{"compound": "Ta2VO6", "space_group": "P42/mnm", "system": "(110) surface", "method": "r²SCAN+U", "cation-site NH3 adsorption energy [eV]": -1.32}
{"compound": "Bi2MgO5", "space_group": "Pbca", "system": "(010) surface", "method": "DFT (r2SCAN)", "non-dissociative H2 adsorption energy with the r2SCAN functional [eV]": -0.06}
{"compound": "Hf4InN2", "space_group": "Cmcm", "method": "DFT (r2SCAN)", "volume per atom [Å3/atom]": 15.8}
{"compound": "Na5Sn2", "space_group": "R-3m", "method": "DFT (r2SCAN)", "B0 [GPa]": 21}
{"compound": "MnFe4Al3", "space_group": "P4/mmm", "method": "DFT (r2SCAN)", "enthalpy of formation [eV atom⁻¹]": -0.17}
{"compound": "LiCu7In8S16", "space_group": "I-4", "method": "r²SCANh", "calculated band gap [eV]": 1.24}
{"compound": "NaPb2Se3", "space_group": "Immm", "system": "(103) surface", "method": "r²SCAN+rVV10", "work function [eV]": 5.10}
{"compound": "Pb3O4", "space_group": "P42/mbc", "method": "QSGW", "calculated band gap [eV]": 3.22, "measured": "band gap = 2.25 eV (red lead)"}
{"compound": "SiSeS", "space_group": "Ima2", "method": "r²SCAN+rVV10", "enthalpy of formation [eV atom⁻¹]": -0.61}
{"compound": "Ca2Mn3O8", "space_group": "C2/m", "system": "(31-1) surface plane", "method": "DFT (r2SCAN)", "remark": "with the H2O split", "cation-site H2O adsorption energy [eV]": -1.20, "adsorption energy difference (CO minus H2O) at a metal or metalloid cation site [eV]": 0.87}
{"compound": "Ba2Y(BO3)2Cl", "space_group": "P21/m", "method": "DFT (r2SCAN)", "shear elastic modulus [GPa]": 32, "Young modulus [GPa]": 85}
{"compound": "Cd2AsCl2", "space_group": "P21/c", "method": "r²SCAN+rVV10", "shear elastic modulus [GPa]": 15, "Young modulus [GPa]": 40}
{"compound": "SrPd3Bi2", "space_group": "C2/m", "system": "(40-1) surface plane", "method": "DFT (r2SCAN)", "work function [eV]": 3.20}
{"compound": "L21 Fe2MnAl", "method": "revTPSS", "maximum on-site magnetic moment [μ_B]": 2.11, "saturation magnetization [T]": 0.00, "FM stabilisation energy against the most favourable competing order [meV per magnetic atom]": -53, "measured": "saturation moment per atom = 0.3425 μB (2 K, spontaneous magnetization)"}
{"compound": "Zr3O", "space_group": "P6322", "system": "(11-21) surface plane", "method": "DFT (r2SCAN)", "non-dissociative H2 adsorption energy with the r2SCAN functional [eV]": -0.53}
{"compound": "β-cadmium diphosphide", "system": "start: r²SCAN", "method": "G0W0 from r²SCAN", "minimum direct band gap Eg (G0W0 on r2SCAN) [eV]": 2.38, "direct QP gap minus fundamental QP gap (G_0W_0 from r2SCAN) [eV]": 0.17, "measured": "band gap = 2.02 eV (single crystal, 293 K)"}
{"compound": "GdYO2", "space_group": "P63/mmc", "system": "He_i", "method": "DFT (r2SCAN)", "single-atom helium binding energy in the host [eV]": -1.25, "partial atomic volume of a single added He atom [Å3]": 3.6, "change in total magnetization of the cell upon insertion of one He atom [μ_B]": 0.06}
{"compound": "Ba4Ga3Si", "space_group": "Pmm2", "system": "(001) surface plane", "method": "DFT (r2SCAN)", "remark": "on the second side of (001), next to Ba and Ga", "r2SCAN E_act for H2_ads dissociation [eV]": 0.17, "Ea(H2(g) dissociative adsorption, r2SCAN) [eV]": 0.06, "r2SCAN final-state (FS) energy of H2 split into neighbouring adsorbates [eV]": -0.64, "r2SCAN transition-state energy for H2 dissociation [eV]": 0.06}
{"compound": "chalcopyrite lithium indium telluride", "method": "r²SCAN+rVV10", "volume per atom [Å3/atom]": 32.7}
{"compound": "gadolinium oxytelluride", "space_group": "I4/mmm", "system": "V_O^×, under oxygen-rich conditions", "method": "DFT (r2SCAN)", "formation energy [eV]": 6.70}
{"compound": "WSiO5", "space_group": "P4/n", "method": "DFT (r2SCAN)", "B0 [GPa]": 51}
{"compound": "olivine-type Mn2SiS4", "space_group": "Pnma", "method": "hybrid DFT (HSE06)", "calculated band gap [eV]": 2.47}
{"compound": "Ti4TaAl3", "space_group": "P4/mmm", "method": "DFT (r2SCAN)", "B0 [GPa]": 125}
{"compound": "Zr2Fe3Al", "space_group": "P63/mmc", "system": "(10-11) surface plane", "method": "r²SCAN+rVV10", "surface energy per unit area [J/m^2]": 2.56}
{"compound": "Ba5Ru2O9(O2)", "space_group": "C2/c", "system": "(110) surface", "method": "DFT (r2SCAN)", "surface energy per unit area [J/m^2]": 0.79}
{"compound": "Hf3Zr2Ge3", "space_group": "Cmcm", "system": "slab: large", "method": "RPBE", "remark": "−1.10 eV and −1.08 eV on other faces", "ΔE_H (RPBE) [eV]": -1.35}
{"compound": "La5As4Se", "space_group": "Immm", "system": "(010) surface", "method": "DFT (r2SCAN)", "non-dissociative NH3 adsorption energy with the r2SCAN functional [eV]": -0.83}
{"compound": "ZrPtSi", "space_group": "Pnma", "method": "DFT (r2SCAN)", "shear elastic modulus [GPa]": 109, "Young modulus [GPa]": 275}
{"compound": "double perovskite La2MgSnO6", "method": "derived from HSE06, and from the study of self-trapping (r²SCAN, with the carrier's self-interaction removed), with any spin-orbit correction", "calculated bandgap with any SOC correction, minus the depth of the electron polaron level [eV]": 3.83}
{"compound": "magnesium peroxide", "space_group": "Pa-3", "method": "DFT (r2SCAN)", "volume per atom [Å3/atom]": 9.4}
{"compound": "LiBiO2", "space_group": "P4/nmm", "method": "vdW-DF3-opt2", "net spin moment [μB/atom]": 0.00}
{"compound": "Ag2SiTeS2", "space_group": "Imm2", "system": "V_Ag^×", "method": "r²SCAN+rVV10 with the RPA's correction", "V_Ag formation energy (RPA-corrected) [eV]": 0.84}